* NaMoS2 (space group P-1), gap: HSE06, wavelength: 589, thickness: 500: an independent-particle absorption spectrum (r2SCAN, shifted to HSE06's gap) theoretical absorption onset offset E_onset − Eg 0.04 eV, polarization anisotropy of the absorption onset 0.24 eV, absorption coefficient at 589 nm 16.60 per μm, maximum theoretical power conversion efficiency (PCE) of a solar absorber layer 500 nm thick 30.0 %
* monoclinic Si5As3H (space group C2/m), gap: G0W0, wavelength: 589, thickness: 500: an independent-particle absorption spectrum (r2SCAN+rVV10, shifted to G0W0's gap) theoretical absorption onset offset E_onset − Eg 0.59 eV, index of refraction at 589 nm 3.27, optical birefringence at 589 nm 0.355
* alpha-bismuth(I) iodide (space group C2/m), gap: HSE06, wavelength: 589, thickness: 500: an independent-particle absorption spectrum (r2SCAN+D4, shifted to HSE06's gap) theoretical absorption onset offset E_onset − Eg 0.10 eV, polarization anisotropy of the absorption onset 0.47 eV, absorption coefficient at 589 nm 10.44 per μm, maximum theoretical power conversion efficiency (PCE) of a solar absorber layer 500 nm thick 28.2 %
* monoclinic KSc2InSe4 (space group P2/m), gap: HSE06, wavelength: 589, thickness: 500: an independent-particle absorption spectrum (r2SCAN, shifted to HSE06's gap) theoretical absorption onset offset E_onset − Eg 0.91 eV, index of refraction at 589 nm 3.27, optical birefringence at 589 nm 0.219
* tetragonal KAcSn2O6 (space group I-42m), gap: HSE06, wavelength: 589, thickness: 500: an independent-particle absorption spectrum (r2SCAN+rVV10, shifted to HSE06's gap) theoretical absorption onset offset E_onset − Eg 0.63 eV, polarization anisotropy of the absorption onset 0.04 eV, absorption coefficient at 589 nm 0.00 per μm, maximum theoretical power conversion efficiency (PCE) of a solar absorber layer 500 nm thick 0.4 %, index of refraction at 589 nm 2.00, optical birefringence at 589 nm 0.011
* 2H-tungsten(IV) sulfide (space group P63/mmc), gap: HSE06, wavelength: 589, thickness: 500: an independent-particle absorption spectrum (r2SCAN+D4, shifted to HSE06's gap) theoretical absorption onset offset E_onset − Eg 0.64 eV, polarization anisotropy of the absorption onset 0.81 eV, absorption coefficient at 589 nm 0.00 per μm, maximum theoretical power conversion efficiency (PCE) of a solar absorber layer 500 nm thick 11.6 %, index of refraction at 589 nm 3.85, optical birefringence at 589 nm 1.280 [lab value: refractive index 2.44 (layered, uniaxial, at 1550 nm, along c, spectroscopic ellipsometry), size of the birefringence 1.31 (roughly, optically negative, for light of 1,550 nm, by spectroscopic ellipsometry, on exfoliated multilayer flakes)]
* LT-dimagnesium nickel tetrahydride, gap: own, wavelength: 589, thickness: 500: DFT-r2SCAN theoretical absorption onset offset E_onset − Eg 0.29 eV, theoretical EP at the smallest direct gap 0.03 eV, index of refraction at 589 nm 3.07, optical birefringence at 589 nm 0.092
* monoclinic Eu2H3S3Cl (space group Pm), gap: HSE06, wavelength: 589, thickness: 500: an independent-particle absorption spectrum (r2SCAN+rVV10, shifted to HSE06's gap) theoretical absorption onset offset E_onset − Eg 0.02 eV, polarization anisotropy of the absorption onset 0.06 eV, absorption coefficient at 589 nm 0.00 per μm, maximum theoretical power conversion efficiency (PCE) of a solar absorber layer 500 nm thick 11.8 %